Formula & Symmetry & Case & experiment & Theory & Result \\
\hline
La2MnNiO6 & P21/c & - & a = 5.464, b = 5.512 Å (powder X-ray diffraction, on the paper's own axes) & hybrid DFT (HSE06) & a-axis lattice constant 5.483 Å; unit cell dimension b 5.468 Å; lattice parameter c 9.460 Å \\
SnGe₃S₂Te₂ & Pm & lead on the germanium site (Pb_Ge) (next to 1 S), 1-in-12 replacement & - & DFT (PBEsol) & a-axis lattice constant 6.068 Å; unit cell dimension b 4.059 Å; lattice parameter c 8.240 Å; average nearest-neighbor distance at the doped site 2.821 Å; lattice volume change on a per-atom basis 1.296 % \\
YRh₂B₂C & I4/mmm & - & - & DFT (r2SCAN) & a-axis lattice constant 3.768 Å; lattice parameter c 10.35 Å; density ρ 7.422 g/cc; mean NN distance 1.917 Å; minimum nearest-neighbour distance 1.495 Å \\
Ba₂LaNbO₆ & C2/m & rubidium on the barium site (Rb_Ba), 1-in-6 replacement & - & DFT (r2SCAN) & a-axis lattice constant 10.57 Å; unit cell dimension b 6.108 Å; lattice parameter c 6.158 Å; ⟨dNN⟩ (dopant site, 5-fold coordination) 3.011 Å; lattice volume change on a per-atom basis 0.505 % \\
ZrTi₂VN₄ & R3̄m & - & - & DFT (r2SCAN) & a-axis lattice constant 3.035 Å; lattice parameter c 29.74 Å; density ρ 6.171 g/cc; mean NN distance 2.128 Å; minimum nearest-neighbour distance 2.101 Å \\
Ir₃Ni & I4/mmm & - & - & DFT (r2SCAN) & a-axis lattice constant 3.756 Å; lattice parameter c 7.583 Å; density ρ 19.72 g/cc; mean NN distance 2.656 Å; minimum nearest-neighbour distance 2.656 Å \\
AcOBr & P4/nmm & - & a = 4.29, c = 7.42 Å (PbFCl type), density = 7.89 g/cm³ (PbFCl type, X-ray density from lattice constants, X-ray diffraction) & hybrid DFT (HSE06) & a-axis lattice constant 4.287 Å; lattice parameter c 7.656 Å; density ρ 7.622 g/cc; mean NN distance 2.784 Å; minimum nearest-neighbour distance 2.478 Å \\
rhombohedral Ba₂BiTaO₆ & - & nickel on the tantalum site (Ni_Ta), 1-in-4 replacement & - & DFT (r2SCAN) & a-axis lattice constant 6.001 Å; lattice parameter c 14.63 Å; ⟨dNN⟩ (dopant site, 6-fold coordination) 1.995 Å; lattice volume change on a per-atom basis -3.596 % \\